DFT-r2SCAN gives HgSiSbAs (I2_12_12_1) (constrained to the CdSiSbAs lattice) a mean distance to the nearest neighbour of 2.521 Å and a mean distance from the Hg site to its 4 nearest neighbours of 2.736 Å. DFT-r2SCAN gives TaNbMo2 (Pmmm) (remark: without LO-TO splitting) a highest zone-center phonon frequency of 256 cm⁻¹. mBEEF predicts that Mo3IrPtAl3 (P3) (P3 ordered phase, 58% dissimilar pairs) (remark: doubtful: it includes the strain energy of another functional's geometry) has a formation energy of -0.33 eV per atom. DFT-r2SCAN predicts that Fe3Cu2 (P-3m1) has a density of states within about 0.2 eV of the Fermi level of 0.789 states/eV per atom, a spin polarisation near the Fermi level of -65.89 % and a largest spin moment on one atom of 2.957 μB. DFT-PBEsol predicts that Sc2Ni9Ga (P4/mmm) has a lattice constant a of 3.633 Å, a lattice constant c of 10.71 Å, a density of 8.080 g/cm³ and a mean distance to the nearest neighbour of 2.517 Å. r2SCAN+rVV10 predicts that W2SnSe4Te2 (P3m1) has a density of states within about 0.2 eV of the Fermi level of 0.233 states/eV per atom. DFT-PBEsol predicts that Y3CoAl3Si2 (P-62m) has a volume of 18.3 Å³ per atom. TM gives Fe3Ir (P4/mmm) (+3.6% biaxial strain in the (001) plane, other dimensions held) a net magnetic moment of 2.31 μB per atom. DFT-PBEsol gives TiCoGe (P-62m) (remark: doubtful: two programs disagree under PBEsol) an extinction coefficient at 589 nm of 3.389. WC gives PdPb3 (Pmmn) a density of states within about 0.2 eV of the Fermi level of 0.446 states/eV per atom. DFT-HSE06 predicts that Sc2O3 (C2/m) (shear strain of +1.2% between the [001] and [010] directions) has a calculated smallest direct gap of 5.678 eV. In experiments on unstrained Sc2O3 (Ia-3), the band gap is 6.3 eV. DFT-HSE06 gives Tl4MnSnF12 (R-3m) (at 2 GPa) a calculated band gap of 3.06 eV. OFR2 predicts that L10 CoPt (P4/mmm) (ε_biax = +4.5% in the (001) plane, all other strains zero) has a density of states within about 0.2 eV of the Fermi level of 1.057 states/eV per atom, a mean Fermi velocity of 3.571 10⁵ m/s, a spin polarisation near the Fermi level of -65.48 %, a largest spin moment on one atom of 2.063 μB, an energy relative to the unstrained cell of 80.00 meV/atom and a mean in-plane stress, positive in tension of 19.72 GPa. As measured, CoPt (P4/mmm) has an ordered moment of 1.7 μB (for Co, on a powder). Stillinger-Weber (force field) predicts that 6H-ZnS (P6_3mc) ((10-10) in-plane biaxial strain of +2%) has an energy relative to the unstrained cell of 4.462 meV/atom and a mean in-plane stress, positive in tension of 1.804 GPa. DFT-r2SCAN gives CaAu4Pt2 (I4/mmm) a density of states within about 0.2 eV of the Fermi level of 0.385 states/eV per atom. DFT (LDA) gives TaNbVWTe8 (Cm) ((100) in-plane biaxial strain of +1.5%) (remark: doubtful) a net magnetic moment of 0.12 μB per atom.